[r²SCAN+rVV10] Na5Nb2Se8I5 in P1, no. 1: average volume per atom = 30 Å^3/atom
[r²SCAN+U] K2Fe7O10 in P1, no. 1: average volume per atom = 14 Å^3/atom
[GGA-PBE] CsAu in P63/mmc: average volume per atom = 51 Å^3/atom; vs lab value: CsAu (Pm-3m): volume = 38.71 Å³/atom (diffraction)
[r²SCAN+rVV10] CsCu3TiS4 in P21/m: average volume per atom = 22 Å^3/atom
[r²SCAN+rVV10] Li2RhCdIn in R3m: average volume per atom = 17 Å^3/atom
[r²SCAN] Mn5Si3-type pentatantalum trisilicide: average volume per atom = 16 Å^3/atom; vs lab value: Ta5Si3 (I4/mcm): volume = 15.44 Å³/atom (diffraction)
[r²SCAN+U] Cs2CoO3 in Cmce, no. 64: average volume per atom = 22 Å^3/atom
[r²SCAN+U] Ni2V2O7 (nickel pyrovanadate) in C2/m, no. 12: average volume per atom = 12 Å^3/atom; vs lab value: Ni2V2O7 (P21/c): volume = 11.33 Å³/atom (diffraction)
[r²SCAN+U] trirutile nickel antimonate: average volume per atom = 11 Å^3/atom
[r²SCAN] Cs2LiScBr6 in Fm-3m, no. 225: average volume per atom = 32 Å^3/atom
[r²SCAN] Ra2BaPoO6 in Fm-3m, no. 225: average volume per atom = 19 Å^3/atom
[r²SCAN] Tl2Hg3Te4 in C2/c: average volume per atom = 34 Å^3/atom; vs lab value: volume = 31.42 Å³/atom (293 K, diffraction)
[r²SCAN] Sr2CuGe2O7 in C2/c, no. 15: average volume per atom = 14 Å^3/atom
[r²SCAN+U+rVV10] Mn2WBr7 in P2, no. 3: average volume per atom = 32 Å^3/atom
[r²SCAN] ThNi3Pd2 in Cmmm, no. 65: average volume per atom = 15 Å^3/atom
[r²SCAN] Ba2RuH6 in Fm-3m: average volume per atom = 14 Å^3/atom